Calculations on MgPd5Si (P4/mmm) with DFT-r2SCAN yield an atomic volume of 15 Å³/atom.
With r2SCAN+rVV10, we obtain for PbSn (P4/mmm) an atomic volume of 29 Å³/atom.
Calculations on KSnP (P3m1) with DFT-r2SCAN yield an atomic volume of 30 Å³/atom.
Calculations on TlPbTe2Cl2 (P-1) with r2SCAN+rVV10 yield an atomic volume of 30 Å³/atom.
With r2SCAN+rVV10, we obtain for K2MgSnI6 (P312) an atomic volume of 41 Å³/atom.
Calculations on PtRhSI5 (P-1) with r2SCAN+rVV10 yield an atomic volume of 30 Å³/atom.
With r2SCAN+rVV10, we obtain for Hg2AsCl (Pmma) an atomic volume of 29 Å³/atom.
With r2SCAN+rVV10, we obtain for RbRhTe2 (R-3m) an atomic volume of 29 Å³/atom.
With r2SCAN+rVV10, we obtain for Tl2Sn2S3 (C2/c) an atomic volume of 27 Å³/atom.
With r2SCAN+rVV10, we obtain for Ca2HgAs2 (Cmc21) an atomic volume of 25 Å³/atom.
With r2SCAN+rVV10, we obtain for Cs2As4O7 (Pmma) an atomic volume of 23 Å³/atom.
With r2SCAN+rVV10, we obtain for Ba2Sr2SnTe5 (Imm2) an atomic volume of 39 Å³/atom.
Calculations on ordered ReSe1.5S0.5 (P-1) with r2SCAN+rVV10 yield an atomic volume of 20 Å³/atom.
Calculations on LaSbTe (P4/nmm) with r2SCAN+D4 yield an atomic volume of 31 Å³/atom.
With r2SCAN+rVV10, we obtain for Sb2SiPO8Te(PO4) (P21/m) an atomic volume of 13 Å³/atom.
Calculations on Yb2GaSi2 (P4/mbm) with DFT-r2SCAN yield an atomic volume of 20 Å³/atom.
With r2SCAN+U, we obtain for In2CrVO6 (R3) an atomic volume of 11 Å³/atom.
In experiments on RbGeBr3 (Pna21), the volume is 34.80 Å³/atom (diffraction). With DFT-r2SCAN, we obtain for RbGeBr3 (Pna21) an atomic volume of 36 Å³/atom.
With DFT-r2SCAN, we obtain for SrIn2Sn (P4/mmm) an atomic volume of 28 Å³/atom.
Calculations on antiperovskite La3SnN with r2SCAN+rVV10 yield an atomic volume of 26 Å³/atom.
Experimentally, CsDySiS4 (P212121) has a volume of 26.71 Å³/atom (diffraction). Calculations on CsDySiS4 (P212121) with DFT-r2SCAN yield an atomic volume of 27 Å³/atom.
With DFT-r2SCAN, we obtain for RhBO3 (C2/c) an atomic volume of 9 Å³/atom.
As measured, Pd3Sn (Pm-3m) has a volume of 15.61 Å³/atom (diffraction). Calculations on Cu3Au-type Pd3Sn with DFT-r2SCAN yield an atomic volume of 16 Å³/atom.
With DFT-r2SCAN, we obtain for YRh2B2 (I4/mmm) an atomic volume of 14 Å³/atom.
With DFT-PBEsol, we obtain for Pd5Hg4Sb (P4/mmm) an atomic volume of 17 Å³/atom.
With DFT-r2SCAN, we obtain for Ba4Mg3Sn20 (R3m) an atomic volume of 34 Å³/atom.
With DFT-r2SCAN, we obtain for RaPtF6 (R-3) an atomic volume of 15 Å³/atom.
Measurements on TiRh (P4/mmm) find a volume of 14.95 Å³/atom (diffraction). Calculations on TiRh (Cmcm) with DFT-r2SCAN yield an atomic volume of 15 Å³/atom.
Calculations on AlB4O6N (P63mc) with DFT-r2SCAN yield an atomic volume of 8 Å³/atom.
With r2SCAN+rVV10, we obtain for CaAgI3 (R-3c) an atomic volume of 38 Å³/atom.
Calculations on KCuTiTe3 (Cmcm) with r2SCAN+rVV10 yield an atomic volume of 27 Å³/atom.
With vdW-DF-cx, we obtain for KBi (P4/mmm) an atomic volume of 34 Å³/atom.